DFT results

- C$_2$HfSi (space group Pmc2$_1$): r2SCAN50 calculated minimum direct band gap 3.498 eV
- CaNiO3 (space group Pm-3m): HSE (remark: doubtful) cell volume per atom 10 Å³ per atom
- Mo$_3$Se$_8$W (space group Pm): HSE06+D3 cell volume per atom 20 Å³ per atom
- BaCrO$_4$ (space group I4$_1$/a), -1% strain applied along the [100] axis: GGA-PBEsol cell volume per atom 15 Å³ per atom; vs measured: unstrained BaCrO4 (Pnma): volume 15.38 Å³/atom (diffraction)
- FeSn2 (space group I4/mcm), -2.4% biaxial strain in the (001) plane: WC net magnetization 0.4 μ_B/atom
- Be$_2$N$_3$Sb (space group Cmc2$_1$): PET-OMat-S (machine-learned potential) formation energy -0.4 eV per atom
- CTe$_2$ (space group Cmce): rev-vdW-DF2 (remark: doubtful: two programs disagree under rev-vdW-DF2) cell volume per atom 32 Å³ per atom
- AgAlSTe (space group I2$_1$2$_1$2$_1$): PET-OMat-S (machine-learned potential) formation energy -0.5 eV per atom
- In$_2$Se (space group Fmm2), under an applied pressure of 6 GPa: r²SCAN cell volume per atom 22 Å³ per atom
- CsF$_6$HgIn (space group P312): LDA (remark: doubtful) hole eff. mass (directional harmonic avg.) 7.443 m₀
- Pb (space group Pm-3n): MACE-MPA-0 (machine-learned potential) cell volume per atom 32 Å³ per atom; vs measured: Pb (Fm-3m): volume 30.32 Å³/atom (diffraction)
- IrNdP (space group I4$_1$md): r²SCAN net magnetization 1.0 μ_B/atom
- HfO$_{14}$Y$_4$Zr$_3$ (space group R-3m), biaxial ε$_∥$ = -3%, (0001) plane: r²SCAN ⟨σ$_∥$⟩ (tension positive) -11.03 GPa
- AuSe$_3$SrY (space group Cmcm): GGA-PBEsol cell volume per atom 24 Å³ per atom
- AlMo (space group C2/m): r²SCAN lattice parameter along the a axis 8.896 Å, b 4.515 Å, lattice parameter c 5.431 Å, ρ 6.713 g/cc, average nearest-neighbor distance 2.658 Å, conventional unit cell angle β 123.2 deg
- Sr3Al3Si2SbO14 (space group P321), +1.5% biaxial strain in the (0001) plane: RS-DDH calculated VBM–CBM gap 7.3 eV
- CO$_2$-III (space group Cmce): HSE06+D3 (remark: doubtful: two programs disagree under rVV10) cell volume per atom 15 Å³ per atom; vs measured: CO2 (Pa-3): volume 14.82 Å³/atom (150 K, diffraction)
- FeNb$_3$Zr (space group R3m): r²SCAN cell volume per atom 17 Å³ per atom
- GaAlP2 (space group P3m1): r2SCAN+SOC cell volume per atom 20 Å³ per atom
- PrCuO3 (space group R-3c): GGA-PBEsol cell volume per atom 11 Å³ per atom
- Ag$_5$NiRh$_4$ (space group P3m1): PET-OMat-S (machine-learned potential) VRH shear modulus G 49.71 GPa, E$_{Hill}$ 133.3 GPa, c$_{11}$ 238.8 GPa, c$_{12}$ 116.3 GPa, c$_{13}$ 82.31 GPa, c$_{33}$ 221.8 GPa
- IrTi$_5$ (space group P4/mmm): GGA-PBEsol cell volume per atom 16 Å³ per atom
- MgMn2PbO6 (space group R3): PBEsol+DMFT maximum dynamically screened moment of a d shell in the paramagnetic state 2.952 Bohr magnetons, largest instantaneous d-electron local moment 3.149 Bohr magnetons
- Cu$_3$Ta$_2$ (space group I4/mmm): BLYP density of states within about 0.2 eV of the Fermi energy 0.811 states/eV per atom
- lonsdaleite Ge, biaxial ε$_∥$ = +4.5%, (11-20) plane: r²SCAN strain component in the direction normal to (11-20) -1.299 %
- N (space group P63/mmc): HSE06+D3 (remark: doubtful: two programs disagree under rev-vdW-DF2) lattice parameter c 7.425 Å; vs measured: a = 4.04, c = 6.6 Å (hcp, 40 K)
- Br$_6$InTi (space group R-3): GGA-PBEsol density of states within about 0.2 eV of the Fermi energy 0.338 states/eV per atom, VRH shear modulus G 16.26 GPa, E$_{Hill}$ 39.65 GPa, c$_{11}$ 40.53 GPa, c$_{12}$ 8.28 GPa, c$_{13}$ 16.99 GPa
- AgAl$_3$Hg$_4$ (space group P4/mmm): HSE cell volume per atom 20 Å³ per atom
- AlB$_2$N$_2$Sb (space group P3m1): r²SCAN cell volume per atom 11 Å³ per atom
- AsCoSc$_2$ (space group Amm2), biaxial ε$_∥$ = +2.4%, (010) plane: mBEEF density of states within about 0.2 eV of the Fermi energy 0.439 states/eV per atom, Fermi velocity averaged over the Fermi surface 2.022 10⁵ m/s
- CuIn$_3$Sb$_2$Se$_2$ (space group P-4m2): HSE (remark: doubtful: it includes the strain energy of another functional's geometry) formation energy -0.4 eV per atom
- InNScTi$_2$ (space group P4/mmm): BEEF-vdW density of states within about 0.2 eV of the Fermi energy 0.936 states/eV per atom, VRH shear modulus G 63.43 GPa, E$_{Hill}$ 164.2 GPa, c$_{11}$ 208.0 GPa, c$_{12}$ 130.4 GPa, c$_{13}$ 76.65 GPa